Calculations on Li2TeCl6 (space group P-31m) with vdW-DF-cx yield a net spin moment of 0.00 μB per atom.
Calculations on PtGeTe (space group Pca2₁) (temperature: 600, bands: hse06, carriers: holes, doping: 19) with r²SCAN's bands fitted to HSE06's (with spin-orbit coupling) yield a HSE06+SOC band gap of the bands used of 0.32 eV.
With r²SCAN, we obtain for Rh₆LiSiB₃ (space group P6̄m2) a V/N of 11.3 Å³/atom.
Calculations on PaP (space group Fm3̄m) with r²SCAN yield a calculated density of 9.82 g/cm³, a formation energy ΔEcp relative to the most competing phases of -263 meV atom⁻¹, a cohesive energy per atom of 6.34 eV per atom and a total density of states (TDOS) at EF of 0.81 per eV per atom.
With r²SCAN, we obtain for TiHfBN (space group Cmcm) a net spin moment of 0.00 μB per atom.
With r²SCAN+rVV10, we obtain for MnGe3Te4 (space group Pm) an electron effective mass of 0.23 m₀.
Calculations on SnClF (space group P2₁2₁2₁) with r²SCAN+rVV10 yield a V/N of 21.1 Å³/atom. Experiment gives SnClF (Pnma) a volume of 22.59 Å³/atom (diffraction).
With r²SCAN+rVV10, we obtain for Ta₂CaNaO₆ (space group Amm2) a net spin moment of 0.00 μB per atom.